Within DD-RSH-CAM, SiS in Cmcm is found to have a theoretical band gap E$_g$ of 1.11 eV.
Within r²SCAN, the Ac-Hg compound AcHg$_2$ in P6/mmm is found to have a magnetic moment per atom of 0.00 μ_B/atom.
Within HSE, SrSi$_6$N$_8$ in Imm2 is found to have a theoretical lowest direct bandgap of 4.89 eV, a theoretical electronic band gap E$_g$ with SOC included of 4.47 eV, a density ρ of 3.48 g cm⁻³ and a decomposition energy (negative if stable) of -4 meV per atom. In the lab, it shows a band gap of 3.6 eV (powder, diffuse reflectance edge).
Within r²SCAN, the barium terbium telluride BaTb$_2$Te$_4$ in Pnma is found to have a r2SCAN high-frequency relative permittivity of 7.56.
the potassium aluminum antimonide KAlSb$_4$ in Pnma was studied in r²SCAN, where its volume equals 33.8 A^3/atom.
Within r2SCAN+rVV10, the Tc-In compound TcIn in P4/nmm is found to have a volume of 18.4 A^3/atom.
AgIn$_3$As$_2$Te$_2$ in P$\bar{4}$m2 was studied in r²SCAN, where its volume equals 31.2 A^3/atom.
Within HSE, Cu₂HgSeSnTe₃ in Cm, No. 8 (temperature: 300) (remark: k-mesh untested) is found to have a lattice thermal conductivity along the most conductive direction at 300 K from the Boltzmann transport equation with HSE06 of 2.44 W m⁻¹ K⁻¹, a mean lattice contribution to the thermal conductivity at 300 K with all elements monoisotopic (Boltzmann equation, HSE06) of 2.17 W m⁻¹ K⁻¹, a phonon thermal conductivity along a at 300 K from the BTE with HSE06 force constants of 2.43 W m⁻¹ K⁻¹, a κ$_L$ along b at 300 K (BTE, HSE06) of 2.15 W m⁻¹ K⁻¹ and a κ$_L$,c (300 K, BTE, HSE06) of 2.15 W m⁻¹ K⁻¹.
Within HSE, Al$_4$CO$_4$ in Cmc2$_1$ is found to have a theoretical lowest direct bandgap of 5.31 eV.
the yttrium magnesium silicide Y$_2$MgSi$_2$ in P4/mbm was studied in r²SCAN, where its electrical resistivity of a square nanowire 8 nm wide at 300 K (r2SCAN, with any SOC correction) equals 38.6 μΩ cm, its τ$_{Drude}$ (300 K, r2SCAN, SOC-corrected where applicable) equals 19.4 fs, its r2SCAN Ziman electron-phonon resistivity at 77 K, SOC-corrected where applicable equals 3.66 μΩ cm, its Drude plasma frequency from r2SCAN, SOC-corrected where applicable equals 2.74 eV, its phonon-limited TCR at 300 K equals 0.388 % per K and its r2SCAN electrical resistivity anisotropy ratio (max/min, including any SOC correction) equals 1.73.
the niobium tungsten boride NbWB$_3$ in Cmcm was studied in Ziman's formula (on r2SCAN's electron-phonon coupling, with PBEsol's spin-orbit correction), where its phonon-limited TCR at 300 K (r2SCAN, including any SOC correction) equals 0.413 % per K.
Within r2SCANh, the sodium copper oxide Na$_4$CuO$_3$ in Cc is found to have a theoretical lowest direct bandgap of 2.37 eV, a density ρ of 2.95 g cm⁻³ and a decomposition energy (negative if stable) of 27 meV per atom.
Within r²SCAN, the rock-salt ZrN (100) surface in Fm$\bar{3}$m is found to have a surface energy per unit area of 1.59 J m⁻².
Within LDA, the lithium lanthanum silicide Li$_2$La$_2$Si$_3$ in Cmcm is found to have a reflectance at a wavelength of 58.4 nm from time-dependent density functional theory of 2.5 %, a reflectance at a wavelength of 30.4 nm from time-dependent density functional theory of 0.45 %, a 1/α at 58.4 nm (TDDFT) of 17.9 nm and a 1/α at 30.4 nm (TDDFT) of 77.2 nm.
the potassium bismuth oxide K$_3$BiO$_3$ in P2$_1$3 was studied in HSE, where its theoretical lowest direct bandgap equals 4.57 eV.
Li8TaNb7O24 in R3 was studied in Boltzmann equation in the hybrid HSE06, where its ratio of maximum to minimum directional lattice thermal conductivity at 300 K from the Boltzmann transport equation with HSE06 equals 1.22, its lowest principal lattice thermal conductivity κ$_{lat}$ at T = 300 K with the HSE06 hybrid functional equals 3.14 W m⁻¹ K⁻¹, its mean relative phonon linewidth at 300 K (BTE, HSE06) equals 3.40 % and its average lattice thermal conductivity at 300 K from the Boltzmann transport equation (HSE06) equals 3.37 W m⁻¹ K⁻¹.
Within r²SCAN, AlB2-type TiB$_2$ in P6/mmm is found to have a volume of 8.5 A^3/atom. When it is measured, the volume is 8.55 Å³/atom (diffraction).
TaSe3 in P21/m was studied in r2SCAN, intrinsic part, bands filled at 300 K, where its collinear spin Hall conductivity from r2SCAN with spins parallel to the spin current equals 71 ħ/e S/cm and its spin-Hall conductivity (SHC) at the r²SCAN level equals -18 ħ/e S/cm.
La2(CN2)NCl in Cmmm was studied in r2SCAN+rVV10, where its density ρ equals 4.84 g cm⁻³, its decomposition energy (negative if stable) equals -95 meV per atom and its E$_{coh}$ per atom equals 6.20 eV per atom.
the silver cadmium indium sulfide AgCd$_2$InS$_4$ in Cm was studied in DD-r2SCANH with spin-orbit coupling, where its DD-r2SCANH minimum direct gap minus fundamental gap equals 0.00 eV.
the magnesium nickel iridium boride Mg$_2$NiIr$_5$B$_2$ in P4/mbm was studied in r2SCAN, with independent particles, where its optical constant k of the film at 193 nm equals 1.77 and its thin-film refractive index (n) at λ = 193 nm equals 1.76.
the strontium ruthenium silicide SrRuSi$_2$ in P2$_1$/m was studied in r²SCAN, where its r2SCAN λ⟨ω²⟩ with spin-orbit correction where applied equals 231 meV² and its Allen-Dynes logarithmic average frequency ω$_{ln}$ (r2SCAN, any SOC correction included) equals 21.0 meV.
Ti4CrTe2 in I4/mcm was studied in r²SCAN, where its elastic shear modulus equals 55 GPa and its tensile modulus equals 137 GPa.
Within r²SCAN, the (100) surface of Cs4HfO4 in P21/c is found to have an ionization potential of 2.82 eV.